r²SCAN predicts that orthorhombic Hg1 S3 Zn2 (I212121, no. 24) has a computed minimum direct band gap of 1.102 eV.

r²SCAN predicts that monoclinic As1 Cd1 Ge1 In2 Sb3 (Cm, no. 8) has a bulk elastic modulus of 48 GPa.

WC predicts that La2PdCu3 (Pmm2) has a density of electronic states g(E) within roughly 0.2 eV on either side of the Fermi level of 0.663 states/eV per atom.

PBEsol predicts that Ti2HfMoC4 (P2/m) has a θ_D from elastic constants of 746.5 K.

r2SCAN+rVV10 predicts that RuPt5 (Cmmm) has a formation energy per atom of 0.02 eV atom⁻¹.

PBEsol predicts that tetragonal Ca1 Hf2 N4 Sr1 (P4mm, no. 99) has an average volume per atom of 15.9 Å³/atom.

HSE06 predicts that trigonal La1 O6 Ta1 Ti1 (P-31c, no. 163) (under biaxial strain of +0.5% in the (0001) plane) has a computed E_g of 5.23 eV.

GW (G0W0 from r2SCAN) predicts that stannite Cu2CdGeSe4 (biaxially strained by -3.6% in the (001) plane, cell otherwise fixed) has a computed E_g of 0.66 eV. Measurements on unstrained Cu2CdGeSe4 (I-42m) find a band gap of 1.29 eV (300 K).